Computed values

Bi6 La2 Ni1 (P$\bar{4}$m2) | DFT (PBEsol) | formation energy -0.5 eV/atom
ScRhGe (Pnma) | r2SCAN meta-GGA | shear modulus 66 GPa | Young's modulus 173 GPa
Ti3Ni2Ga (Fd-3m) | r2SCAN, from the Fermi surface | mean plasma frequency 1.71 eV
Mg1 Ru12 Sc8 Sn3 (I4/mmm) | r2SCAN meta-GGA | net magnetic moment 0.0 μB/atom
Cd1 K2 Sn1 Te4 (I$\bar{4}$2m) | r2SCAN+rVV10 | density 5.01 g/cm³ | energy above competing phases -27 meV/atom | cohesive energy 2.85 eV/atom
Sn (elemental tin) (I$\bar{4}$3m), NM calculation | r2SCAN+rVV10 | formation energy 0.1 eV/atom; vs experiment: Sn (grey, Fd-3m): formation enthalpy = -2.09 kJ/mol (298 K, relative to white Sn)
YSb (yttrium monoantimonide) (Cmcm) | DFT (PBEsol) | volume 27 Å³/atom; vs experiment: YSb (Fm-3m): volume = 29.28 Å³/atom (diffraction)
Ba2CaZn2As2F4 (I4/mmm) | r2SCAN meta-GGA | density 5.27 g/cm³ | energy above competing phases 27 meV/atom | cohesive energy 4.34 eV/atom
Cu32OTe24 (Cm) | r2SCAN meta-GGA | density 7.30 g/cm³ | energy above competing phases 51 meV/atom | cohesive energy 3.25 eV/atom | states at Fermi level 0.44 per eV per atom
WSeS (P-3m1) | a model fitted to full electron-phonon transport (PBEsol, on bands fitted to HSE06's) | best power factor with holes, as a mean over directions, by a model fitted to full matrix elements 17 μW/(cm K²)
B1 N1 O12 Ti6 (P$\bar{6}$) | r2SCAN meta-GGA | shear modulus 52 GPa | Young's modulus 137 GPa
Ga4 In2 Li1 (Fmmm) | r2SCAN, for the best-conducting or the mean polarisation | energy of the lowest plasmon for the best-conducting or the mean polarisation 12.61 eV
Li2Cd3GeTe3SeS2 (P1) | r2SCAN+rVV10 | bulk modulus 33 GPa
Ge2 Pb1 Sn1 Te4 (R3m) | derived from perturbation theory for the dielectric response (r2SCAN) | largest principal refractive index 6.01 | mean Born charge of Ge 5.91 e
(SF$_3$)(BF$_4$) (trifluorosulfonium tetrafluoroborate) (P2$_1$3) | r2SCAN+rVV10 | theoretical band gap 6.1 eV
Ag1 O2 Y1 (P6$_3$/mmc) | r2SCAN, Reuss's bound at 300 K | Reuss bulk modulus at 300 K by r2SCAN 110.6 GPa
Cu3 Sn1 (I4/mmm) | G₀W₀@r2SCAN | lifetime of electrons at 2 eV by G0W0 14.8 fs | inelastic mean free path of electrons at 2 eV by G0W0 19.4 nm | inelastic mean free path of electrons at 5 eV by G0W0 4.3 nm | lifetime of holes at 2 eV by G0W0 22.6 fs | inelastic mean free path of holes at 2 eV by G0W0 10.9 nm
Ag3 Au1 Ga2 In2 Te8 (P$\bar{4}$) | HSE06 hybrid DFT | theoretical band gap 0.9 eV
ErZr2TaRu4 (P4/mmm), (201) surface | r2SCAN meta-GGA | work function 3.4 eV
Cu3TaTe3Se (R3m) | r2SCAN meta-GGA | bulk modulus 35 GPa
F6 N2 O8 S2 Si1 (C2/m) | HSE06 hybrid DFT | theoretical band gap 3.4 eV
MgSiF$_6$ (magnesium silicofluoride) (R$\bar{3}$) | r2SCAN meta-GGA | bulk modulus 32 GPa
LaGaN2 (P3121) | HSEsol | theoretical band gap 3.8 eV
Ba12 Co1 Hf10 O36 Ta1 (R3m) | r2SCAN+rVV10 | density 8.16 g/cm³ | energy above competing phases 18 meV/atom | cohesive energy 7.06 eV/atom